Calculated properties

CuCN2 in R-3m, [0001] axis strained uniaxially by -3%
functional: r²SCAN
volume: 10.1 Å^3/atom
experimental value: unstrained CuCN2 (Cmcm): volume 10.86 Å³/atom (diffraction)

tin cadmium selenide SnCd3Se4 in I4/mmm, biaxial ε∥ = -3%, (001) plane
functional: GGA-PBEsol
density of electronic states g(E) within roughly 0.2 eV on either side of the Fermi level: 0.189 states/eV per atom
energy difference ΔE with respect to the unstrained lattice: 20.38 meV per atom
average in-plane stress (tensile positive): -4.948 GPa

cobalt nickel indium antimonide CoNiInSb in Pmma
functional: GGA-PBEsol
maximum distance from Ni to its first-shell neighbors: 2.612 Å

quartz-type GeO2, [1-100] axis strained uniaxially by -0.75%
functional: PET-MAD-S 1.6 (machine-learned potential)
energy difference ΔE with respect to the unstrained lattice: 0.102 meV per atom
applied uniaxial stress (σ > 0 for tension): -0.343 GPa

As4SO7 in P-1, at 6 GPa
functional: HSE06+D3(BJ)
calculated VBM–CBM gap: 3.40 eV

Mo2Se3Te in P-6m2
functional: LDA
conduction-band effective mass: 0.54 m_0

SnCo6TeSe in I4mm, FM state
functional: HSE
total magnetic moment per atom: 0.67 μB per atom

zirconium oxide Zr3O in R-3c, [11-20] axis strained uniaxially by +2.25%
functional: r2SCAN+SOC
volume: 18.1 Å^3/atom
experimental value: unstrained Zr3O (R-3c): volume 17.83 Å³/atom (diffraction)

Pt-Pd-Cd-In compound PtPdCdIn in Pmmm
functional: GGA-PBEsol
heat of formation: -0.45 eV atom⁻¹

barium silver antimonide Ba3Ag2Sb4 in C2/m, sheared by +3% between the [001] and [010] axes
functional: r²SCAN
energy difference ΔE with respect to the unstrained lattice: 1.216 meV per atom
shear stress τ: 0.387 GPa

bcc Sr, biaxial ε∥ = -0.75%, (111) plane
functional: r²SCAN
density of electronic states g(E) within roughly 0.2 eV on either side of the Fermi level: 1.505 states/eV per atom
⟨vF⟩: 2.820 10⁵ m/s
energy difference ΔE with respect to the unstrained lattice: 0.667 meV per atom
average in-plane stress (tensile positive): -0.224 GPa

Cd3BeTe3S in R3m
functional: PET-OMAD-S (machine-learned potential)
lowest optical phonon frequency at Γ (imaginary shown as negative): 38.51 cm^-1